DFT results

With DFT (PBEsol), we obtain for InGaN2 [P-4m2, No. 115] ((001) in-plane biaxial strain of +1%) a volume of 13.4 Å³/atom. With DFT (PBEsol), we obtain for MnVAsSb [P3m1] (at 4 GPa) a volume of 16.4 Å³/atom. With DFT (PBEsol), we obtain for Nb2Cr2CN [P4mm, No. 99] a volume of 11.1 Å³/atom. With DFT (r2SCAN), we obtain for Ta2NbV3N6 [P-6, No. 174] ((0001) in-plane biaxial strain of +1%) a volume of 10.7 Å³/atom. Calculations on In2PAs [P-4m2, No. 115] with DFT (LDA) yield a volume of 25.9 Å³/atom. Calculations on Sn3PtS6Se2 [Cm, No. 8] with PET-MAD-S 1.6+D3(BJ) (machine-learned potential) yield a volume of 22.5 Å³/atom. Calculations on Tl3SbCl6 [Fm-3m, No. 225] (at a pressure of 6 GPa) with DFT (PBE) yield a volume of 29.6 Å³/atom. Experimentally, BP (F-43m) has a volume of 11.68 Å³/atom (diffraction). Calculations on boron phosphide [Fm-3m, No. 225] with SevenNet-l3i5 (machine-learned potential) yield a volume of 10.7 Å³/atom. With DFT (r2SCAN), we obtain for Al2ZrO5 [Cmcm, No. 63] ((001) in-plane biaxial strain of +3%) a volume of 11.5 Å³/atom. Calculations on Zn2SeTe [Amm2] with MACE-MPA-0 (machine-learned potential) yield a volume of 23.3 Å³/atom. Calculations on TiSn2Se6 [P-3m1, No. 164] with optB88-vdW yield a volume of 26.0 Å³/atom. Calculations on Hf3ZrN4 [Imm2, No. 44] (uniaxial strain ∥ [010]: -1%) with DFT (PBE) yield a volume of 11.7 Å³/atom.